Calculated properties

TiMn2 (Fd-3m), spins up-up-down-down | LDA (remark: doubtful) | volume per atom 11.9 Å³/atom [lab value: TiMn2 (P63/mmc): volume 13.38 Å³/atom (diffraction)]
SrAg4 (I4/mmm), +0.8% biaxial strain in the (100) plane | PET-MAD-S 1.6 (machine-learned potential) | volume per atom 23.1 Å³/atom
Y4Co3Zn (#25), (010)-plane biaxial strain: -0.5% | r²SCAN (remark: doubtful: it relaxed to a cell whose proportions differ from the given one's by over 8%) | volume per atom 21.6 Å³/atom
MoTlCl6 (#225) | r²SCAN | volume per atom 41.4 Å³/atom
In2B2Al3As7 (#160), (0001)-plane biaxial strain: -1% | PET-OMat-S (machine-learned potential) | volume per atom 22.1 Å³/atom
CuAl2-type Mo2B | HSE06 | volume per atom 12.0 Å³/atom [lab value: volume 12.15 Å³/atom (diffraction)]
SnMoSe4 (#8), under 4 GPa pressure | rev-vdW-DF2 | volume per atom 21.5 Å³/atom
PtNi4Al5 (#83), (001)-plane biaxial strain: -3% | SevenNet-l3i5 (machine-learned potential) | volume per atom 12.6 Å³/atom